Within DFT (PBEsol), α-MoB is found to have a density of electronic states g(E) within roughly 0.2 eV on either side of the Fermi level of 0.333 states/eV per atom.
Within PBE+D3(BJ), InGaS2 in P63mc is found to have a V/N of 23.9 A^3/atom.
Within MACE-MPA-0 (machine-learned potential), Ga4AsSb3 in Fmm2, #42 (Amm2 order with 50% unlike pairs) is found to have a ΔHf of -0.19 eV atom⁻¹.
Within DFT (PBE), HfMoO5 in I4mm, #107 is found to have a ΔHf of -2.48 eV atom⁻¹.
rock-salt ScP in Fm-3m was studied in LDA+SOC, where its V/N equals 17.6 A^3/atom. When ScP (Fm-3m) is measured, the volume is 18.74 Å³/atom (diffraction).
Si5C7 in Amm2, #38 was studied in DFT-LDA, where its V/N equals 12.3 A^3/atom.
Within DFT (PBE), a two-dimensional (2D) nanosheet of GaS (+0.8% uniaxial strain in its plane, at right angles to a shortest lattice vector) is found to have a CBM depth below vacuum of 3.88 eV.
Sr2ZrRuO6 in C2/m, #12 (+1.5% uniaxial strain along [100]) was studied in DFT (PBEsol), where its V/N equals 12.9 A^3/atom.
Na2BiSbO4 in C2, #5 (C2 order with 100% unlike pairs) was studied in MACE-MPA-0+D3(BJ) (machine-learned potential), where its V/N equals 15.1 A^3/atom.
LiBr in P6_3/mmc, #194 (-3% biaxial strain in the (10-10) plane, other dimensions held) was studied in PBE0, where its computed band gap equals 7.00 eV. As measured, unstrained LiBr (Fm-3m) has a band gap of 7.6 eV.
Within rVV10, WMo3O12 in Pm (+1.5% uniaxial strain along [100]) is found to have a V/N of 13.0 A^3/atom.
Within DFT (PBEsol), GaInN2 in P4/mmm is found to have a c44 of 140.7 GPa, a Poisson's ratio νH in the Hill approximation of 0.251, a polycrystalline longitudinal sound velocity of 6.622 km/s, a transverse sound velocity vt of the polycrystalline aggregate of 3.819 km/s and a θD from elastic constants of 561.0 K.